Calculated properties

We ran GGA-PBE on Ca3CdPb2 (P-3m1) and found that its mass density is 6.04 g cm⁻³, its signed distance to the hull of all other phases (positive above) is 16 meV/atom, its cohesive energy is 2.56 eV atom⁻¹ and its density of states at the Fermi energy is 0.49 per eV per atom.
When ZrTiNbAs (I-4) is calculated with r²SCAN, the ΔH$_{f}$ is -0.69 eV atom⁻¹.
When KPbO(BO3) (P21/m) is calculated with r²SCAN, the ΔH$_{f}$ is -1.82 eV atom⁻¹.
When cubic Hf$_{3}$Al$_{5}$O$_{9}$N$_{3}$ (I2$_{1}$3, no. 199) is calculated with HSE, the ΔH$_{f}$ is -2.70 eV atom⁻¹.
When orthorhombic Mn$_{2}$BaLi$_{2}$As$_{3}$ (Cmc2$_{1}$, no. 36) is calculated with r²SCAN, the ΔH$_{f}$ is -0.82 eV atom⁻¹.
When Y2Mn3Ni (R-3m) is calculated with r²SCAN, the net magnetic moment μ is 0.00 Bohr magnetons per atom.
When rhombohedral MnMgBi$_{2}$O$_{6}$ (R3, no. 146) is calculated with r2SCAN+U, the mass density is 8.24 g cm⁻³ and the signed distance to the hull of all other phases (positive above) is 11 meV/atom.
We ran r²SCAN on orthorhombic CuLuS$_{2}$ (Pnma, no. 62) and found that its ΔH$_{f}$ is -1.55 eV atom⁻¹.
We ran GGA-PBE on DyPdCd (P-62m) (remark: 4f moments left out) and found that its net magnetic moment μ is 0.00 Bohr magnetons per atom.
When orthorhombic FeOHCl (Pmc2$_{1}$, no. 26) is calculated with GGA-PBE, the mass density is 3.23 g cm⁻³, the signed distance to the hull of all other phases (positive above) is 98 meV/atom and the cohesive energy is 3.79 eV atom⁻¹.
We ran r²SCAN on rhombohedral NbSCl (R3m, no. 160) and found that its mass density is 4.20 g cm⁻³, its signed distance to the hull of all other phases (positive above) is 39 meV/atom and its cohesive energy is 4.98 eV atom⁻¹.
We ran r2SCAN+U on double perovskite ReFeMn$_{2}$O$_{6}$ and found that its net magnetic moment μ is 0.00 Bohr magnetons per atom. Experimentally, it has a saturation moment per atom of 0.5 μB (magnetisation).